Computed values

CaRhPtO₆ (P312) by GGA-PBEsol => average volume per atom 13 Å^3/atom
HgO₂ (Pa3̄), under 5 GPa pressure by HSE06 hybrid DFT => average volume per atom 13 Å^3/atom; vs measured: HgO2 (Pbca) at ambient pressure: volume = 14.62 Å³/atom (diffraction)
ZrW2Mo5 (I4/mmm) by mBEEF => average volume per atom 16 Å^3/atom
Mg₂Pb₃S₅ (R3̄m), ε_[11̄00] = +1%, uniaxial by HSE06 hybrid DFT => average volume per atom 23 Å^3/atom
Mo₃RuCN₃ (Pm) by HSE06 hybrid DFT => average volume per atom 10 Å^3/atom
D022 NbAl₃, (110)-plane biaxial strain: -0.8% by GGA-PBEsol => average volume per atom 15 Å^3/atom
Bi2S2Se (R-3m) by PET-OMat-S+D3(BJ) (machine-learned potential) => average volume per atom 27 Å^3/atom
Zr2Hf3TiO2 (Imm2) by r2SCAN meta-GGA => average volume per atom 17 Å^3/atom
MgGa₂Se₄ (P4̄2m) by GGA-PBEsol => average volume per atom 25 Å^3/atom
Ge₂Si (I4̄m2) by Tersoff (force field) => average volume per atom 22 Å^3/atom
Y₃Sc₂Ga₂N₇ (R3̄m) by GGA-PBEsol => average volume per atom 12 Å^3/atom
Ta2HfSi6 (C222) by MS-B86bl => average volume per atom 15 Å^3/atom